When a 2D sheet of ZrAsBr (P3m1) (thickness of 2 layers) is calculated with vdW-DF-cx (remark: doubtful), the valence band maximum below the vacuum level is 6.12 eV.

We ran DFT-PBEsol on the (11-20) surface of HgZnTe2 (R3m) (8.9 Å film) and found that its valence band maximum below the vacuum level is 5.09 eV.

We ran DFT-PBEsol on the antiferrodistortive TiSrO3 (100) surface (d_slab = 11.0 Å) and found that its valence band maximum below the vacuum level is 6.32 eV. In the lab, TiSrO3 (cubic perovskite, Pm-3m) shows an ionisation energy of 7.5 eV ((001) face, photoelectron spectroscopy).

We ran BLYP+D3(BJ) on the (11-20) surface of wurtzite CdSe (P63mc) (6.5 Å film) and found that its valence band maximum below the vacuum level is 5.65 eV. When CdSe (wurtzite, P63mc) is measured, the ionisation energy is 6.62 eV (photothreshold).

When the CdGeP2 chalcopyrite (110) surface (d_slab = 8.1 Å) is calculated with DFT-r2SCAN, the valence band maximum below the vacuum level is 5.53 eV.

When the GaSc2N3 (100) surface (Cmc2_1) (d_slab = 10.7 Å) is calculated with DFT-r2SCAN, the valence band maximum below the vacuum level is 3.09 eV.

When the rhombohedral In2O3 (10-11) surface (d_slab = 9.1 Å) is calculated with DFT-PBEsol, the valence band maximum below the vacuum level is 6.56 eV. Experimentally, In2O3 (Ia-3) has an ionisation energy of 8.15 eV.

When the ordered Sc0.5Al0.5N (110) surface (P4/mmm) (d_slab = 6.4 Å) is calculated with DFT-PBE, the valence band maximum below the vacuum level is 3.62 eV.

When the (11-20) surface of Ga5PAs2Sb2 (R3m) (4.1 Å film) is calculated with DFT-r2SCAN, the valence band maximum below the vacuum level is 5.33 eV.

When the Cd2MgSeTe2 (010) surface (Cm) (d_slab = 4.5 Å) is calculated with DFT-r2SCAN, the valence band maximum below the vacuum level is 5.98 eV.

We ran DFT-HSE06 on the ordered Sc0.5In0.5N (11-20) surface (R-3m) (d_slab = 11.5 Å) and found that its valence band maximum below the vacuum level is 4.53 eV.

We ran DFT-PBEsol on the (10-10) surface of wurtzite AlP (P63mc) (10.0 Å film) and found that its valence band maximum below the vacuum level is 5.72 eV.

When the (100) surface of TlGaSe2 (I4/mcm) (7.8 Å film) is calculated with DFT-PBEsol, the valence band maximum below the vacuum level is 5.55 eV.

When a sheet of WSSe (P-3m1) (1 layer) is calculated with DFT (LDA) (remark: doubtful), the valence band maximum below the vacuum level is 6.01 eV.

When a 2D sheet of Ge2NBr (Pmn2_1) (1 monolayer) is calculated with DFT (LDA), the valence band maximum below the vacuum level is 5.75 eV.

When a sheet of BN (P-6m2) (4 layers) is calculated with rVV10 (remark: doubtful), the valence band maximum below the vacuum level is 5.91 eV.

When a 2D sheet of gamma-GaSe (1 monolayer) is calculated with LDA+SOC, the valence band maximum below the vacuum level is 5.99 eV. When GaSe (P-6m2) is measured, the ionisation energy is 5.4 eV (ultraviolet photoemission in ultrahigh vacuum).

When a 2D sheet of Sb2S3 (R-3m) (thickness of 3 layers) is calculated with DFT (LDA), the valence band maximum below the vacuum level is 5.78 eV.

We ran DFT-r2SCAN on a film with its surfaces parallel to the (11-20) planes of ordered In0.5Ga0.5N (thickness ≈ 8 Å, indices referred to the ordered cell, Y substituted for the outermost In) and found that its valence band maximum below the vacuum level is 3.74 eV.

We ran DFT-r2SCAN on the (11-20) surface of PbHgS2 (R3m) (8.2 Å film) and found that its valence band maximum below the vacuum level is 5.37 eV.

When the (100) surface of InAlN2 (Pna21) (11.4 Å film) is calculated with DFT (LDA), the valence band maximum below the vacuum level is 5.53 eV.

When a sheet of 1T-SnSe2 (P-3m1) (3 layers) is calculated with LAK, the valence band maximum below the vacuum level is 6.29 eV.

We ran LAK on the (11-20) surface of GaAl3As3Bi (R3m) (10.3 Å film) and found that its valence band maximum below the vacuum level is 4.78 eV.

When the pyrite-type MgTe2 (111) surface (Pa-3) (d_slab = 12.3 Å) is calculated with PBE+D3(BJ), the valence band maximum below the vacuum level is 5.52 eV.